DFT results

1. BaSn2P2 [No. 139]: PW91 average volume per atom 28.9 Å³ per atom
2. δ-niobium(III) nitride: r²SCAN+SOC average volume per atom 10.7 Å³ per atom [experimental value: volume = 10.47 Å³/atom (diffraction)]
3. SnSiO4 [P63mc]: LDA+U average volume per atom 22.4 Å³ per atom
4. Hf3ZrCN3 [R3m], -1% uniaxial strain along [0001]: PBE average volume per atom 12.0 Å³ per atom
5. wurtzite zinc monosulfide [No. 186], under uniaxial strain of -2% in the [11-20] direction: PBEsol average volume per atom 19.1 Å³ per atom [experimental value: unstrained ZnS (P63mc): volume = 19.81 Å³/atom (diffraction)]
6. tetragonal TlS [I4/mcm], at 4 GPa: r²SCAN average volume per atom 24.1 Å³ per atom [experimental value: TlS (I4/mcm) at ambient pressure: volume = 25.76 Å³/atom (diffraction)]
7. LaYO3 [P3m1], -1.2% uniaxial strain along [1-100]: LDA average volume per atom 14.3 Å³ per atom
8. Ca2Mg4PBi3 [No. 8]: PET-MAD-S 1.6+D3(BJ) (machine-learned potential) average volume per atom 27.3 Å³ per atom
9. strontium lanthanum gallate [No. 107], +0.75% (110) biaxial strain: PBE+D3 average volume per atom 13.6 Å³ per atom
10. MnFeCoNi5 [Pmm2], +0.5% biaxial strain in the (001) plane: MEAM (force field) average volume per atom 11.3 Å³ per atom
11. ordered In0.8Ga0.2As0.4Sb0.6 [No. 119]: SevenNet-0 (machine-learned potential) average volume per atom 32.3 Å³ per atom
12. ordered In0.25Ga0.75P0.75Sb0.25 [No. 25], under uniaxial strain of +2.4% in the [100] direction: GFN1-xTB (tight binding) average volume per atom 24.6 Å³ per atom
13. ordered GeS0.5Te0.5 [No. 8], under uniaxial strain of -3% in the [010] direction: PET-OMAD-S (machine-learned potential) average volume per atom 22.9 Å³ per atom
14. MnP-type nickel monogermanide: SevenNet-0 (machine-learned potential) average volume per atom 13.6 Å³ per atom [experimental value: volume = 13.40 Å³/atom (diffraction)]
15. trigermanium tetranitride [No. 220]: PBEsol average volume per atom 11.3 Å³ per atom
16. In2NSb [Pmn21]: r²SCAN average volume per atom 22.5 Å³ per atom